Calculated properties

In<sub>2</sub>GeS (space group Pmn2<sub>1</sub>, No. 31) / SG4 (remark: doubtful: it includes the strain energy of another functional's geometry) / relative energy E<sub>rel</sub> (reference: I-42d ordering): 33.20 meV per atom
Fr<sub>3</sub>YLu<sub>2</sub>S<sub>6</sub> (space group C2/m, No. 12), P = 2 GPa / DFT (r2SCAN) / computed electronic band gap: 2.35 eV
Ni7Cu2 (space group C2/m) / AM05 / density of states within about 0.2 eV of the Fermi energy: 1.550 states/eV per atom / spin polarisation near the Fermi level: -72.08 % / largest atomic spin magnetic moment: 0.527 μ_B
Y<sub>6</sub>PdIn<sub>2</sub> (space group P-62m, No. 189) / hybrid DFT (HSE06) / computed electronic band gap: 0.00 eV
K2Au2TiSe4 (space group C222), on the lattice of K2Ag2TiSe4 / B3PW91 / strong-absorption onset (α = 10 μm⁻¹): 2.903 eV / reflectivity at 589 nm: 21.18 % / RI at 589 nm: 2.705 / optical constant k at λ = 589 nm: 0.000 / RI at 193 nm: 1.996 / optical constant k at λ = 193 nm: 1.222
orthorhombic chromium(II) iodide / HSE06+D3 / compression modulus: 12 GPa
FeMoSe<sub>4</sub>Cl (space group P4/nmm, No. 129) / rVV10 / lowest ω<sub>opt</sub>(Γ) (< 0 if imaginary): -45.45 cm^-1
Co<sub>3</sub>SiTe<sub>4</sub> (space group I-42m, No. 121) / PET-OMat-S (machine-learned potential) / C<sub>44</sub>: 22.17 GPa / Poisson's ratio (Voigt–Reuss–Hill average): 0.188 / longitudinal wave speed c<sub>L</sub> in a polycrystal: 2.768 km s⁻¹ / polycrystalline shear wave velocity: 1.716 km s⁻¹ / elastic-constant Debye temperature T<sub>D</sub>: 192.4 K
Sn3SSeTe (space group Cm) / WC (remark: doubtful) / cell volume per atom: 27.5 A^3/atom
CsLiTeBr4Cl2 (space group C2) / DFT-LDA / electron effective mass: 1.39 m_e
WMo<sub>2</sub>S<sub>5</sub>Te (space group P3m1, No. 156) / rev-vdW-DF2 (remark: without LO-TO splitting) / highest optical phonon frequency at Γ: 450 cm^-1
Pd2Pt2Si (space group Cmmm), on the lattice of Ni2Pd2Si / DFT (r2SCAN) / mean nearest-neighbour (NN) spacing: 2.315 Å / mean bond length between the Pt site and its 11 nearest neighbours: 2.626 Å
SnGe6Se3S2Te2 (space group Imm2), at 1 GPa / DFT (PBEsol) / cell volume per atom: 22.8 A^3/atom
Ta4Os2NiPdSn4 (space group I-4), -1.5% biaxial strain in the (001) plane / DFT (PBEsol) / ΔE vs. the undeformed cell: 7.448 meV per atom / avg. in-plane stress (+ = tension): -4.214 GPa
wurtzite manganese telluride / WC (remark: not the ground state) / density of states within about 0.2 eV of the Fermi energy: 0.575 states/eV per atom / mean Fermi speed: 1.395 10⁵ m/s / spin polarisation near the Fermi level: -70.77 % / largest atomic spin magnetic moment: 4.294 μ_B; vs experimental value: MnTe (hexagonal NiAs type, P63/mmc): ordered moment 4.8 μB (for Mn, neutron diffraction)
Y<sub>2</sub>NbCu<sub>6</sub> (space group P6/mmm, No. 191) / DFT (PBEsol) / C<sub>33</sub>: 134.2 GPa / C<sub>44</sub>: 41.73 GPa / Poisson's ratio (Voigt–Reuss–Hill average): 0.327 / longitudinal wave speed c<sub>L</sub> in a polycrystal: 4.703 km s⁻¹ / polycrystalline shear wave velocity: 2.383 km s⁻¹ / elastic-constant Debye temperature T<sub>D</sub>: 318.8 K